Within GFN1-xTB (tight binding), In2AsP in P-4m2 (-1% uniaxial strain along [001]) is found to have a volume of 27.2 Å³/atom. WMoO₅ in Amm2, no. 38 was studied in revTPSS, where its density of states within about 0.2 eV of the Fermi level equals 0.302 states/eV per atom. Within rigid-ion Morse (force field), SrTiO₃ in P4mm, no. 99 (remark: doubtful) is found to have a shear modulus (Hill average) of 96.32 GPa, a Young's modulus (Hill average) of 242.8 GPa, an elastic constant C11 of 255.1 GPa, an elastic constant C12 of 125.9 GPa, an elastic constant C44 of 125.9 GPa and a Poisson's ratio (Hill average) of 0.261. Experiment gives SrTiO3 (Pm-3m) a shear modulus of 112.8 GPa (pulse-echo ultrasonics at ambient conditions), a Young's modulus of 267 GPa and a Poisson's ratio of 0.23. CdSnO₂ in P4mm, no. 99 was studied in hybrid DFT (HSE06), where its computed band gap equals 1.28 eV. Within PET-OMat-S (machine-learned potential), SiGe in R3̄m, no. 166 ((101̄0)-plane biaxial strain: +1%) (remark: without LO-TO splitting) is found to have a top optical phonon of 467 cm-1. Experimentally, Si0.5Ge0.5 (diamond-type random alloy, Fd-3m) has a highest zone-centre phonon of 490 cm⁻¹ (film, 300 K, Raman scattering). Within DFT (LDA), Lu₂InGaO₆ in P3̄m1, no. 164 is found to have an energy of formation of -2.80 eV/atom. Within DFT (PBEsol), YMo₄N₅ in P4/mmm, no. 123 (uniaxial strain ∥ [001]: +1.5%) is found to have a lattice constant a of 7.282 Å, a lattice constant c of 3.322 Å, a density of 5.115 g/cm³, a mean distance to the nearest neighbour of 1.936 Å, a shortest distance from Mo to its first shell of neighbours of 1.888 Å and a longest distance from Mo to its first shell of neighbours of 1.940 Å. NaBi in P4/mmm, no. 123 was studied in DFT (PBE), where its volume equals 29.3 Å³/atom. Within PET-OMAD-S+D3(BJ) (machine-learned potential), Cs2Pb2Cl3Br3 in Cm is found to have a volume of 36.8 Å³/atom. A sheet of TaMoSe2S2 was studied in PET-OMat-S (machine-learned potential), where its energy of formation equals -0.86 eV/atom. ZnCdSe₂ in P3m1, no. 156 was studied in DFT (PBE), where its lattice constant a equals 4.198 Å, its lattice constant c equals 13.88 Å, its density equals 5.261 g/cm³, its mean distance to the nearest neighbour equals 2.548 Å, its shortest distance from Zn to its first shell of neighbours equals 2.481 Å and its longest distance from Zn to its first shell of neighbours equals 2.542 Å. Within DFT (PBEsol), PbSn₄Se₅ in I4/mmm, no. 139 is found to have a volume of 26.7 Å³/atom. Bi₂OTeCl₂ in P4̄m2, no. 115 was studied in SevenNet-l3i5 (machine-learned potential), where its energy of formation equals -0.43 eV/atom. GeSiN2O in Cm (-2.4% biaxial strain in the (100) plane) was studied in HSEsol, where its computed smallest direct gap equals 5.091 eV. WNbIr₂Co₄ in Amm2, no. 38 was studied in PET-OMat-S (machine-learned potential), where its lowest optical phonon at the zone centre (negative if imaginary) equals 98.42 cm⁻¹. FeGa₂Te₄ in P4̄2m, no. 111 (pressure: 3 GPa) was studied in MACE-MPA-0 (machine-learned potential), where its volume equals 28.9 Å³/atom.